Simulation summary

At the rVV10 level, PdPtS4Cl4 (#2) (remark: doubtful: the gap is so narrow that the bands may be crossed or inverted) shows a computed E_gap of 0.1 eV.
At the r2SCAN level, defect stannite ZnGa2Se4 (#121) shows a computed E_gap of 1.6 eV. Experiment gives it a band gap of 2.44 eV (defective stannite, single crystal, 0 K, temperature-dependent optical absorption).
At the LDA+U level, GdMnCo4 (F-43m) (remark: not the ground state) shows a computed E_gap of 0.0 eV.
At the PBEsol+U level, Li2ZnGeTe4 (#121) shows a computed E_gap of 0.4 eV.
At the r2SCAN level, Cr2Ni (#69) shows a computed E_gap of 0.0 eV.
According to r2SCAN, Li3VSe2Te2 (#35) has a computed E_gap of 1.3 eV.
At the mBJ level, MgNb2O6 (#12) (remark: doubtful: the cells may differ in a second way, such as a distortion that only some of them made, so their differences needn't come from the stated change) shows a computed E_gap of 4.6 eV. When MgNb2O6 (Pbcn) is measured, the optical gap is 4.2 eV (single crystal, 15 K, optical absorption edge).
According to r2SCAN+rVV10, Zr2SnS5Se (#156) (under 1 GPa) has a computed E_gap of 0.7 eV.
According to HSE06, Ba4N2HBr (#166) has a computed E_gap of 2.0 eV.
At the PBEsol level, BaIn2TeSe3 (#5) (biaxial ε_∥ = -1%, (100) plane) shows a computed E_gap of 1.5 eV.
At the WC level, Pb6S5 (#12) (+2% biaxial strain parallel to (001), zero out-of-plane strain) shows a computed E_gap of 0.0 eV.
According to OFR2, La2PdSi3 (C2) has a computed E_gap of 0.0 eV.
At the r2SCAN level, Li4CaN2 (#141) (at the lattice parameters of Li4SrN2) shows a computed E_gap of 1.4 eV.
At the r2SCAN-L level, GeNb3C3Sn (#25) (biaxial ε_∥ = +1.5%, (001) plane) shows a computed E_gap of 0.0 eV.
At the HLE17 level, K3SbS3 (R3m) shows a computed E_gap of 3.2 eV.
At the HISS level, In2SbS (P4/mmm) shows a computed E_gap of 0.0 eV.
According to HSE12s, Zr5AlC2 (#187) has a computed E_gap of 0.0 eV.
According to HSEsol+SOC, BaCaAs2 (#187) (ε = +2% along [1-100], all other strain components zero) has a computed E_gap of 0.4 eV.
At the LDA level, Cu2Bi2O2SSe (#99) shows a computed E_gap of 0.3 eV. Experimentally, BiCuOS0.5Se0.5 (alloy, P4/nmm) has a band gap of 0.89 eV (infrared diffuse reflectance).
According to HSE06, Nb3W (Pm-3n) (+3.38% shear strain between [001] and [110]) has a computed E_gap of 0.0 eV.
At the GW (G₀W₀@r2SCAN) level, SrCaO2 (#141) shows a computed E_gap of 5.6 eV.
According to HSE06, In2MnMgF6 (#225) has a computed E_gap of 3.8 eV.
At the HSE06 level, chalcopyrite InGaAs2 shows a computed E_gap of 0.8 eV. Experiment gives Ga0.5In0.5As (alloy) a band gap of 0.8 eV (polycrystal, 100 K, direct, n = 5e16 to 2.5e18 cm-3, photoconductivity).
At the r2SCAN+SOC level, Ca2Rh2Hg (#71) (at the lattice parameters of Ca2Rh2Zn) shows a computed E_gap of 0.0 eV.